Simulation summary

* Mn2Fe3Ga3 (space group Pmmm, #47): r2SCAN computed band gap 0.00 eV
* AgGaTe2 (space group I-42d): HSE06+D3 computed band gap 1.39 eV; vs observed: band gap = 1.32 eV
* potassium bismuth tungstate (space group C2/c, #15): HSE06 computed band gap 3.87 eV
* SrNi2(AsO4)2 (space group R-3, #148): r2SCAN+U computed band gap 3.71 eV
* DyUN2 (space group R-3m, #166): r2SCAN (remark: 4f levels left out) computed band gap 0.00 eV
* CuHg2GaS4 (space group I-42m): HSE06 computed band gap 1.03 eV
* ZrAuIn (space group P-62c): HSE06 computed band gap 0.00 eV
* Ti3Ge (space group I-4, #82): r2SCAN computed band gap 0.00 eV
* Heusler ScPd2In (space group Fm-3m): r2SCAN+rVV10 computed band gap 0.00 eV
* CdAlSbTe (space group Pmm2, #25): r2SCAN computed band gap 0.70 eV
* cubic perovskite YAlO3 (space group Pm-3m): evGW0 computed band gap 5.40 eV
* Li2InAlS4 (space group I-4, #82): HSE06 computed band gap 4.04 eV
* wurtzite-derived Mg2SbN3 (space group Cmc2_1, #36): DD-r2SCANH with spin-orbit coupling computed band gap 3.33 eV
* hafnium titanate (space group P2_12_12, #18): HSE06 computed band gap 4.34 eV; vs observed: HfTiO4 (orthorhombic, Pbcn): optical gap = 3.42 eV (film, annealed, indirect allowed transition, XPS Hf:Ti 0.38:0.62, optical absorption)
* double perovskite strontium nickel tungstate (space group I4/m, #87): HSE06 computed band gap 4.31 eV; vs observed: optical gap = 3.17 eV (from a Tauc plot for direct transitions, at room temperature, by diffuse reflectance, on a powder)
* Tm3Lu (space group P63/mmc): r2SCAN (remark: 4f levels left out) computed band gap 0.00 eV
* ZnTa2N4 (space group Fd-3m, #227): HSE06 computed band gap 1.16 eV
* YMoO3 (space group Pnma, #62): HSE06 computed band gap 2.70 eV
* AgInI4 (space group I-4, #82): HSE06 computed band gap 2.82 eV
* Na2Mg3F8 (space group R-3m, #166): HSE06 computed band gap 9.05 eV
* CuGeON (space group Pmc2_1, #26): HSE06 computed band gap 2.31 eV
* GaSnO3 (space group P-31m, #162): PBEsol computed band gap 1.41 eV
* Ba2O(SeO4) (space group C2/m): evGW0 computed band gap 4.96 eV
* K2PbIn2O6 (space group Cmcm, #63): HSE06 computed band gap 3.12 eV